Calculated properties

NaLiSc2Te4 [P4/mmm] by r2SCAN => cell volume per atom 26.5 Å3/atom
GaN by HSE06@PBE => calculated VBM–CBM gap 2.92 eV [observed: band gap 3.4 eV (2H)]
FeTaO4 [P21/c] by HSE06 (remark: not the ground state) => largest on-site spin moment 4.260 μB [observed: FeTaO4 (P42/mnm): ordered moment 2.96 μB (for Fe, 77 K)]
Na3Bi2PS6 [P-3m1] by PBEsol => formation enthalpy -0.72 eV atom⁻¹
Nowotny–Juza LiZnP, +1% strain applied along the [001] axis by PBEsol (remark: without LO-TO splitting) => highest optical phonon frequency at Γ 379 1/cm [observed: unstrained LiZnP (F-43m): highest zone-centre phonon 363 cm⁻¹ (Raman scattering)]
GeSSe, 2D sheet by PBE (remark: doubtful: the gap is so narrow that the bands may be crossed or inverted) => calculated VBM–CBM gap 0.13 eV
SnGeSi2O8 [P1], +0.8% strain applied along the [001] axis by PBE => cell volume per atom 17.7 Å3/atom
V2Rh2Pd [Cmcm] by PBE => largest on-site spin moment 0.770 μB